crystal; symmetry; functional; remark; ΔH_f [eV/atom]; experiment
Ag5In; Pmm2; DFT-LDA; -; -0.01; -
CuMnP; P-62m; WC; doubtful: it includes the strain energy of another functional's geometry; -0.19; -
HfZr2TiO8; I-42m; SevenNet-0+D3(BJ) (machine-learned potential); -; -3.39; -
TiCu; P-6m2; BLYP; doubtful: it includes the strain energy of another functional's geometry; 0.09; TiCu (P4/nmm): formation enthalpy -19.2 kJ/mol (powder, high-temperature calorimetry)
spinel ZnNi2O4; -; GGA-PBE; -; -0.99; -
Ca3Hg3As2P; P-6; r²SCAN; doubtful: it includes the strain energy of another functional's geometry; -0.67; -
Ti4Ge3C; P-43m; LAK; doubtful: it includes the strain energy of another functional's geometry; 0.31; -
LaPb2TaO6; Pmm2; RPBE; doubtful: it includes the strain energy of another functional's geometry; -2.10; -
AgIn2S4; I4/mmm; PBE+D3; doubtful: it includes the strain energy of another functional's geometry; -0.01; -
RuCo3Si8; Cmmm; GGA-PBEsol; -; -0.51; -
Hf5Zr3Si8; C2; SCAN; doubtful: it includes the strain energy of another functional's geometry; -0.86; -
HgZn2S2Se; Imm2; PW91; -; -0.58; -